Computed values

compound  space group  system  experimental value  theory  remark  heat of formation [eV atom⁻¹]
zirconium tin sulfide (ZrSnS4)  P2/m  2D sheet, 1 layer  -  DFT-r2SCAN  doubtful: it includes the strain energy of another functional's geometry  -1.08
MnP-type PtGe  Pnma  -  formation enthalpy -90.79 kJ/mol, or -0.4705 eV/atom (direct synthesis calorimetry)  PET-OMAD-S (machine-learned potential)  -  -0.51
S2 Se1 Sn1 Te1 Ti1  -  2D sheet  -  DFT-PBE  -  -0.66
ordered Ba0.25Sr0.75F2  Pm-3m  -  -  DFT-PBEsol  -  -3.94